| Compound | Symmetry | Case | Theory | Remark | Result | observed |
|---|---|---|---|---|---|---|
| PdGeO$_4$ | C2/m, No. 12 | Sm substitutional on Pd | HSE06 | 4f levels left out | (0/−) level relative to the valence band maximum 1.12 eV; (0/−) level's depth below the conduction band minimum 1.99 eV | - |
| AlScLa₂O₆ | P2₁/c, monoclinic | La-site Eu (Eu_La) | r2SCAN with HSE06 band edges | - | (0/−) level relative to the valence band maximum 3.00 eV; (0/−) level's depth below the conduction band minimum 2.91 eV | - |
| Bi₂RhZr₆(112̄0) surface | P6̄2m, hexagonal | Zr termination above 2 Zr and, on the other side, 2 Zr termination above RhBi₂ | r2SCAN | - | mean surface excess energy per unit area 1.41 J/m²; average of the principal surface stresses (mean of both faces, tension positive) 0.4 N/m | - |
| In₂Mg₂S₅ | R3m, rhombohedral | - | r2SCAN+rVV10 | - | vertical distance between the top and bottom atoms of a layer 12.62 Å; layer strain upon isolation from the bulk -1.6 %; bulk interlayer spacing 14.64 Å; distance of closest approach between atoms of different layers 3.05 Å | - |
| Pt₂Sr₃O₆(010) surface | C2/c, monoclinic | Sr₂O₂ termination above Sr | r2SCAN | - | surface energy per unit area 1.18 J/m² | - |
| Sr2V2O7 | C2/m | Cl on O's site, site 2c at 0 0 0.5 | r2SCAN with HSE06 band edges | further charges may be stable | photoluminescence linewidth at 300 K for recombination of a valence-band hole with the defect in charge state 0 0.66 eV | - |
| RhGeS₃ | C2/m, monoclinic | - | r2SCAN+rVV10 | - | Ge–S nearest-neighbor distance 2.21 Å; Rh–S nearest-neighbor distance 2.34 Å | - |
| Zn2TeSe | P-4m2 | F on Te's site, in the growth that favours it most | r2SCAN+rVV10 with HSE06 band edges | - | energy of defect formation with the Fermi level at the gap centre 1.24 eV | - |
| Sm₂SCl₄(100) surface | C2/c, monoclinic | Cl termination above Sm | r2SCAN | - | surface energy per unit area 0.19 J/m² | - |
| Ru2TiSi | Fm-3m | (100) surface, ending in half a plane of Ru over TiSi | r2SCAN | - | WF 3.47 eV | - |
| Sn₃Pd₂RuMg₃(112̄0) surface | P6̄2m, hexagonal | 2 Sn termination above RuPd₂ | r2SCAN | - | WF 4.51 eV | - |
| Ca4LaO(BO3)3 | Cm | B vacancy, site 4b at 0.31 0.2 0.76 | r2SCAN with HSE06 band edges | further charges may be stable | (2+/+) level relative to the valence band maximum 0.62 eV; (2+/+) level's depth below the conduction band minimum 5.44 eV; (+/−) level relative to the valence band maximum 1.83 eV; (+/−) level's depth below the conduction band minimum 4.23 eV; (−/3−) level relative to the valence band maximum 2.69 eV; (−/3−) level's depth below the conduction band minimum 3.36 eV | - |
| orthorhombic PbSrO₃(010) surface | - | half a plane of O termination above SrO, from the bulk band edges | HSE06 | - | CBM depth below vacuum 4.87 eV | - |
| CaMg2N2 | P-3m1 | O on N's site | HSE06 | - | (+/0) level relative to the valence band maximum 3.24 eV; (+/0) level's depth below the conduction band minimum 0.01 eV | - |
| CuRh₂SSe₃ | Fd3̄m, cubic | statistically disordered mixed crystal | r2SCAN | - | average nearest-neighbor distance d(Cu–S) 2.27 Å; average nearest-neighbor distance d(Cu–Se) 2.39 Å; average nearest-neighbor distance d(Rh–S) 2.39 Å; average nearest-neighbor distance d(Rh–Se) 2.48 Å | - |
| B1 PbSe | - | - | r2SCAN+rVV10 | - | volume 28.9 Å³/atom | volume = 28.45 Å³/atom (120 K, diffraction) |